crystal, symmetry, system, method, remark, result, experimental value
Au6Zn8Sn, R-3, "Ga substituting for Zn (6-fold site), 1 in 16", r2SCAN, doubtful, density of states within about 0.4 eV of the Fermi level 0.228 states/eV per atom, -
Sb6S2Te7, P-1, "neutral Sb vacancy (next to 2 S and 4 Te), 30-atom cell, from the pure elements", SCAN+rVV10, doubtful: it includes the strain energy of another functional's geometry, defect formation energy 1.23 eV, -
Sr2SnO4, P42/ncm, "Pb substituting for Sr, 1 in 8", LAK, doubtful: it includes the strain energy of another functional's geometry, substitution energy 3.94 eV, -
RaI4, P-1, -, r2SCANh, -, calculated band gap 2.37 eV, -
B2 CoAl, "Pm3̄m, No. 221", "substitutional Zn impurity at the Al site (ZnAl), substituted fraction x = 1/16", PET-MAD-S 1.6 (machine-learned potential), -, substitution energy 1.23 eV, -
NbW₃S₂Se₆, "Imm2, No. 44", "neutral W monovacancy (VW) (next to 6 Se), supercell of 24 atoms", r2SCAN+rVV10, -, mean outward shift of the defect site's first shell of neighbours 0.017 Å; largest shift of a host atom 0.486 Å, -
Ca₃Sn, "P6₃/mmc, No. 194", -, PBEsol, -, calculated band gap 0.00 eV, -
Nb₂O₂F₃, "C2/c, No. 15", "substitutional Cl impurity at the O site (ClO), substituted fraction x = 1/8", r2SCAN, -, substitution energy 3.74 eV, -
Cu2CdSiSSe3, Cm, -, PBEsol, -, calculated band gap 0.51 eV, -
Fr2AgBiCl6, Fm-3m, "Zn substituting for Bi, 1 in 4", PET-MAD-S 1.6+D3(BJ) (machine-learned potential), -, substitution energy -1.40 eV, -
Nb₂Rh, "I4/mcm, No. 140", -, SevenNet-0 (machine-learned potential), -, volume 17.2 Å³/atom, -
ZrSe₂, "P4/nmm, No. 129", "substitutional Bi impurity at the Se site (BiSe) (8-fold site), substituted fraction x = 1/16", r2SCAN, -, substitution energy 2.83 eV, -
layered LiNbO₂, -, "substitutional Mn impurity at the Li site (MnLi), x_Mn = 25%", r2SCAN, -, mean distance from the doped site to its 6 nearest neighbours 2.594 Å; change in volume per atom 6.757 %, -
Sc₄IrNi₂, "R3̄m, No. 166", -, HSE06, doubtful: it includes the strain energy of another functional's geometry, energy of formation -0.66 eV/atom, -
Rb₂CaZn₂Se₂S₂, "Cm, No. 8", -, HSE06, -, energy of formation -1.36 eV/atom, -
MgLa₂GeO₆, "R3̄, No. 148", "substitutional In impurity at the Mg site (InMg), substituted fraction x = 1/4", PBEsol, -, substitution energy 5.65 eV, -
(010) TaMoSi surface, "Ima2, No. 46", t_film = 12.0 Å, r2SCAN, -, calculated band gap 0.00 eV, -
CaPd₂InGa, -, "slab cut parallel to the (100) plane, slab thickness of about 9 Å, surface indexed in the ordered cell", HSE06, -, density of states within about 0.2 eV of the Fermi level 0.404 states/eV per atom, -
Mo₅Pt₄, "I4/mmm, No. 139", "neutral Pt monovacancy (VPt), supercell of 27 atoms", HSE06, -, density of states within about 0.4 eV of the Fermi level 0.661 states/eV per atom, -
ZrVF₆, "I4/mmm, No. 139", "neutral vanadium monovacancy (v_{V}), supercell of 32 atoms", PBEsol, "doubtful: the moment doesn't fit the electron count, so bands are partly filled on this k-mesh", net spin moment of the cell 2.594 μB; largest spin moment on one atom 2.153 μB, -
(100) Y₂CuSe surface, "Cmcm, No. 63", t_film = 7.7 Å, HSE06, doubtful: it includes the strain energy of another functional's geometry, surface energy 1.21 J/m2, -
(112̄0) B₂PSb surface, "R3m, No. 160", t_film = 3.5 Å, PBEsol, -, ionization energy 5.37 eV, -
CsUTiTe₅, "Pmma, No. 51", -, HSE06, doubtful: it includes the strain energy of another functional's geometry, energy of formation -1.04 eV/atom, -
(110) TaPdZn₂ surface, "P4/mmm, No. 123", t_film = 10.1 Å, WC, doubtful: it includes the strain energy of another functional's geometry, surface energy 1.92 J/m2, -
KBS2, R-3c, -, r2SCAN, -, volume 24.8 Å³/atom, volume = 24.41 Å³/atom (diffraction)
Sc3Co8Cu, Cm, -, HSE06, -, density of states within about 0.4 eV of the Fermi level 0.330 states/eV per atom; spin polarisation near the Fermi level 3.91 %; largest spin moment on one atom 2.096 μB, -
cubic La₂O₃, -, "substitutional Mo impurity at the La site (MoLa) (site 1 of 2), substituted fraction x = 1/16", r2SCAN, -, lattice constant a 11.28 Å; mean distance from the doped site to its 6 nearest neighbours 2.213 Å; change in volume per atom -2.577 %, -
ScGeSe, "P4/nmm, No. 129", "neutral interstitial Se (Seᵢ), 24-atom supercell, referenced to the pure elements", PET-MAD-S 1.6 (machine-learned potential), -, defect formation energy 2.04 eV, -
ScNbSi, I4/mmm, "(100) surface, 3.8 Å film", HSE06, doubtful, density of states within about 0.2 eV of the Fermi level 1.044 states/eV per atom, -
(100) AgSbSe₃ surface, "C2/m, No. 12", t_film = 6.8 Å, MS1, doubtful: it includes the strain energy of another functional's geometry, surface energy 0.07 J/m2, -
LaRh₂P₂, "P3₂21, No. 154", -, r2SCAN, -, lattice constant a 6.729 Å; lattice constant c 7.080 Å, -
ordered HgSi₀.₅Ge₀.₅O₃, "R3̄, No. 148", -, PBEsol, -, Poisson's ratio (Hill average) 0.293; longitudinal speed of sound in a polycrystal 5.955 km/s; transverse speed of sound in a polycrystal 3.223 km/s; elastic Debye temperature 494.4 K, -